DFT results

Crystal	Space group	System	Theory	Remark	Result	measured
CuAgCl2	P-4m2	-	DFT (PBEsol)	-	volume 22 Å3/atom	-
hexagonal-diamond Ge	-	(11-20)-plane biaxial strain: +2.4%	DFT (PBEsol)	without LO-TO splitting	maximum zone-center phonon frequency (no LO-TO splitting) 279 1/cm	unstrained Ge (4-layer polytype, P63/mmc): highest zone-centre phonon = 299 cm⁻¹ (powder, Raman)
IrNiSn4	P4/mmm	-	OFR2	-	near-Fermi-level density of states (DOS, window half-width ≈ 0.2 eV) 0.325 states/eV per atom	-
MgZr4Cu	P4/mmm	-	r2SCAN meta-GGA	-	unit-cell edge length a 3.159 angstrom; c-axis length 12.80 angstrom; crystallographic density Dx 5.883 g/cm³; nearest-neighbor distance averaged over all atoms 2.992 angstrom; mean interatomic distance between magnesium and its 12 nearest neighbouring atoms 3.261 angstrom	-
Na2PbGeSe4	Cm	-	r2SCAN meta-GGA	-	relative permittivity εr (electronic contribution, averaged over directions) 7.525; long-wavelength index of refraction (isotropic average) 2.743	-
CN2OS2	P212121	at 4 GPa	r²SCAN+D3(BJ)	without LO-TO splitting	maximum zone-center phonon frequency (no LO-TO splitting) 2228 1/cm	-
Ti3In	I4/mmm	ε_[001] = +2%, uniaxial	r2SCAN meta-GGA	-	average Poisson strain -0.565 %	-
In4AlAsBi4	R3m	-	r2SCAN meta-GGA	-	ΔEf -0.1 eV per atom	-
Bi12SnO20	I23	-	DFT-LDA	doubtful: it includes the strain energy of another functional's geometry	ΔEf -1.3 eV per atom	-
Ti2PtPdGa2	P-6m2	at 4 GPa	WC	-	volume 15 Å3/atom	-
LiHgSBr	P3m1	-	DFT-LDA	-	calculated smallest valence-to-conduction band gap at the same k-point 0.298 eV	-
CsAg2RhF6	R-3	+1.6% strain along the [11-20] axis, no transverse cell relaxation	rev-vdW-DF2	-	E_strain 1.084 meV per atom; σ_uniaxial (tensile > 0) 1.128 GPa	-
TiV	P21/m	-	PET-OMat-S (machine-learned potential)	-	lowest ω_opt(Γ) (< 0 if imaginary) 117.8 1/cm	-
CsTlO2	R-3m	(0001)-plane biaxial strain: -0.75%	DFT (PBEsol)	without LO-TO splitting	maximum zone-center phonon frequency (no LO-TO splitting) 405 1/cm	-
ordered LuTa0.5Nb0.5Se4	C2	-	r²SCAN+SOC	-	volume 24 Å3/atom	-
CV2	P-3m1	ε_[11-20] = -1.2%, uniaxial	DFT (PBEsol)	-	lowest ω_opt(Γ) (< 0 if imaginary) 222.1 1/cm	-